Computed values

[SevenNet-l3i5+D3(BJ) (machine-learned potential)] NaLiTa2O6 (R3), R3 order with 46% unlike pairs: V/N = 12.0 A^3/atom
[DFT-r2SCAN] orthorhombic lanthanum orthotantalate: V/N = 13.7 A^3/atom [measured: volume = 13.61 Å³/atom (diffraction)]
[DFT-PBEsol] RuGeO4 (Cmmm): V/N = 10.0 A^3/atom
[HSE06+D3(BJ)] monoclinic C18H10Cl2N2O4 (P2_1/c, No. 14), P = 6 GPa (remark: doubtful: the cell isn't fully relaxed): V/N = 8.3 A^3/atom [measured: C18H10Cl2N2O4 (P21/c) at ambient pressure: volume = 10.73 Å³/atom (300 K, diffraction)]
[PBEsol0] HfSTe (F-43m): V/N = 27.3 A^3/atom
[SevenNet-0 (machine-learned potential)] tetragonal Rb2AgHoF6 (P4/mcc, No. 124): V/N = 20.1 A^3/atom
[PET-OMat-S+D3(BJ) (machine-learned potential)] triclinic C4H5N3O5 (P-1, No. 2), P = 1 GPa: V/N = 9.0 A^3/atom [measured: C4H5N3O5 (P-1) at ambient pressure: volume = 9.84 Å³/atom (170 K, diffraction)]
[DFT-r2SCAN] orthorhombic AgCu4CoSn2 (Pmm2, No. 25), under biaxial strain of +2% in the (010) plane: V/N = 15.2 A^3/atom
[PET-OMat-S (machine-learned potential)] cubic ReSTe (F-43m, No. 216), under biaxial strain of +2% in the (111) plane: V/N = 22.4 A^3/atom [measured: unstrained ReSTe (F-43m): volume = 21.11 Å³/atom (296 K, diffraction)]
[GAM] tetragonal Hf8Mo (I4/mmm, No. 139): V/N = 21.9 A^3/atom
[DFT-PBEsol] monoclinic ordered GeSe0.25Te0.75 (Pm, No. 6), P = 6 GPa: V/N = 22.7 A^3/atom
[DFT-PBEsol] C4H4As8 (P21/c), at 16 GPa: V/N = 12.2 A^3/atom
[DFT-PBEsol] monoclinic Pd2PtC2 (C2, No. 5), under biaxial strain of -3% in the (010) plane: V/N = 12.0 A^3/atom
[PET-OMat-S+D3(BJ) (machine-learned potential)] high quartz (silicon dioxide), uniaxially strained by -1.6% along [0001]: V/N = 13.8 A^3/atom [measured: unstrained SiO2 (P6222): volume = 13.23 Å³/atom (diffraction)]
[DFT-PBEsol] cubic FePd7 (Fm-3m, No. 225), under biaxial strain of +0.75% in the (110) plane: V/N = 14.4 A^3/atom
[DFT-PBEsol] Zn3V2O8 (R-3m), +2% biaxial strain in the (0001) plane: V/N = 11.2 A^3/atom
[r²SCAN+rVV10] trigonal Cr2MoSe4Te2 (P3m1, No. 156) (remark: not the ground state; doubtful): V/N = 21.7 A^3/atom
[SevenNet-0 (machine-learned potential)] monoclinic VSn3S5Se3 (Cm, No. 8): V/N = 24.6 A^3/atom
[HSE06+D3] monoclinic C10H9BrClNO2 (P2_1, No. 4): V/N = 10.8 A^3/atom [measured: volume = 10.69 Å³/atom (110 K, diffraction)]
[PET-OMat-S (machine-learned potential)] tetragonal Mo3Cr5 (P4/mmm, No. 123): V/N = 13.2 A^3/atom
[DFT-r2SCAN] Cu4Cd2SnSiS2Se6 (Cm), +3% uniaxial strain along [001]: V/N = 22.8 A^3/atom
[DFT-PBEsol] tetragonal NpCuPO (P4/nmm, No. 129), uniaxially strained by +1.6% along [001]: V/N = 14.0 A^3/atom [measured: unstrained NpCuPO (P4/nmm): volume = 14.57 Å³/atom (100 K, diffraction)]
[DFT-r2SCAN] tetragonal ScPtPd2 (P4/mmm, No. 123): V/N = 15.7 A^3/atom
[HSE06+D3] C2H6O6 (P21/c), at 6 GPa: V/N = 7.0 A^3/atom [measured: C2H6O6 (P21/c) at ambient pressure: volume = 8.74 Å³/atom (100 K, diffraction)]
[DFT-PBEsol] trigonal Ga2Al2NP3 (P3m1, No. 156): V/N = 17.7 A^3/atom
[mBEEF] CsTaBr6 (C2/m): V/N = 40.5 A^3/atom
[PET-OMat-S (machine-learned potential)] Ba2AgTl4Al3 (P-4m2): V/N = 28.6 A^3/atom
[DFT-PBEsol] tetragonal UCuAs2 (P4/nmm, No. 129), under biaxial strain of +1.5% in the (001) plane: V/N = 18.0 A^3/atom
[r²SCAN+rVV10] monoclinic FeRu5Sn6 (C2/m, No. 12): V/N = 19.3 A^3/atom
[r²SCAN+D3(BJ)] monoclinic C4H3N3 (Pc, No. 7), P = 6 GPa: V/N = 8.3 A^3/atom [measured: C4H3N3 (Pc) at ambient pressure: volume = 10.74 Å³/atom (158 K, diffraction)]
[DFT-PBEsol] Mg4Hg2STe5 (P3m1), at 3 GPa: V/N = 23.9 A^3/atom
[DFT-r2SCAN] rhombohedral ScRhH6 (R-3m, No. 166): V/N = 7.3 A^3/atom